First-principles data

zircon-type ScPO4 (I41/amd) / B3LYP / calculated E_gap 6.7 eV; vs observed: band gap = 7.2 eV
K2ReH9 (P-62m), r2SCAN-optimized structure / TASK / calculated E_gap 6.8 eV
WCl4 (C2/m) / HSE06 / calculated E_gap 1.4 eV
CsIO3 (R3m), r2SCAN-optimized structure / evGW0 / calculated E_gap 5.8 eV; vs observed: band gap = 4.2 eV (powder)